Simulation summary

Calculations on Ga3InO6 [Cm] with DFT-PBE yield a calculated direct band gap of 1.847 eV. Experimentally, In0.5Ga1.5O3 (alloy, monoclinic beta-Ga2O3 type (dominant), C2/m) has a band gap of 4.55 eV (film).
With GW (G0W0 from PBE), we obtain for trigonal ScCu$_2$AlO$_4$ [P-3m1] (constrained to the ScCu$_2$GaO$_4$ lattice) a calculated direct band gap of 3.680 eV.
Calculations on tetragonal SrTiO$_3$ [P4mm] (under 6 GPa pressure) with HSEsol yield a calculated direct band gap of 3.627 eV. When SrTiO3 (Pm-3m) at ambient pressure is measured, the smallest direct gap is 3.74 eV (photoelectrolysis quantum efficiency).
Calculations on tetragonal Ca$_2$H$_2$ClBr [P4mm] (-3% isotropic strain within the (001) plane) with DFT-PBE yield a calculated direct band gap of 3.894 eV.
With HSE03, we obtain for GeSiO4 [Cmmm] (-1% biaxial strain in the (001) plane) a calculated direct band gap of 4.831 eV.
With HSE06@PBE, we obtain for trigonal Ba$_3$SrNb$_2$O$_9$ [P-3m1] (+4.5% shear deformation between [1-100] and [11-20]) a calculated direct band gap of 4.831 eV.
With GLLB-SC, we obtain for monoclinic Cd$_4$HgZnS$_6$ [Cm] (under 4 GPa pressure) a calculated direct band gap of 1.992 eV.
Calculations on Sn3GeS4 [Cm] with DFT (LDA) yield a calculated direct band gap of 0.529 eV. Measurements on Ge0.25Sn0.75S (Pnma) find a smallest direct gap of 1.31 eV (nanostructure, diffuse reflectance).
Calculations on B-Ta$_2$O$_5$ (+1.5% isotropic strain within the (010) plane) with DFT-PBEsol yield a calculated direct band gap of 3.195 eV. Experiment gives unstrained Ta2O5 (Amm2) a band gap of 4.0 eV (powder, diffuse reflectance).
With PBE0, we obtain for monoclinic SnI$_4$ [P2/c] a calculated direct band gap of 1.827 eV. Measurements on SnI4 (Pa-3) find an optical gap of 2.6 eV (film, UV-vis absorption).
Calculations on Cu2GaScSe4 [I-4] with PBE+U yield a calculated direct band gap of 1.631 eV.
Calculations on rhombohedral ordered Sn$_{0.2}$Si$_{0.8}$C [R3m] (-0.5% isotropic strain within the (0001) plane) with PBE+D3 yield a calculated direct band gap of 2.666 eV.
Calculations on HgSiNP [P3m1] with HSE06+D3(BJ) yield a calculated direct band gap of 0.889 eV.
Calculations on w-BN [P6$_3$mc] (uniaxial strain ε = +2% along [0001]) with PBE0@PBE yield a calculated direct band gap of 10.28 eV. In experiments on BN (hexagonal layered, P63/mmc), the smallest direct gap is 6.36 eV (film, 300 K, photocurrent excitation spectroscopy).
With PBE+rVV10L, we obtain for cubic BaCaTi$_2$O$_6$ [Fm-3m] a calculated direct band gap of 1.830 eV.
Calculations on a two-dimensional crystal of GeAsSe with DFT (r2SCAN) yield a calculated direct band gap of 2.248 eV.
Calculations on trigonal BaZnSe$_2$ [P3m1] (under 0.5 GPa pressure) with AM05 yield a calculated direct band gap of 1.103 eV.
Calculations on Sc2YInO6 [R3] (+1.5% biaxial strain in the (0001) plane) with HSE03 yield a calculated direct band gap of 4.758 eV.
With PBE+D3(BJ), we obtain for Zn3HgS2Se2 [Pmm2] (on the lattice of Cd3HgS2Se2) (remark: doubtful: the gap is so narrow that the bands may be crossed or inverted) a calculated direct band gap of 0.144 eV.
Calculations on β-GaS with hybrid DFT (HSE06) yield a calculated direct band gap of 2.592 eV. When it is measured, the smallest direct gap is 2.92 eV (modulated reflectance at room temperature).
Calculations on GaInSb2 [P3m1] with B3PW91 (remark: doubtful: the run may have ended in a false, metastable or unconverged electronic or spin state) yield a calculated direct band gap of 0.511 eV. Experimentally, Ga0.5In0.5Sb (alloy, F-43m) has a band gap of 0.43 eV.
Calculations on tetragonal ordered AlSb$_{0.5}$P$_{0.5}$ [P-4m2] with RPBE+D3 yield a calculated direct band gap of 0.699 eV.
With HSE06@PBE, we obtain for orthorhombic ordered AlAs$_{0.5}$Sb$_{0.5}$ [C222] (uniaxial strain ε = -1.5% along [100]) a calculated direct band gap of 1.729 eV.
With HSE06@PBE, we obtain for monoclinic ordered W$_{0.5}$Mo$_{0.5}$Te$_2$ [Cm] a calculated direct band gap of 1.484 eV.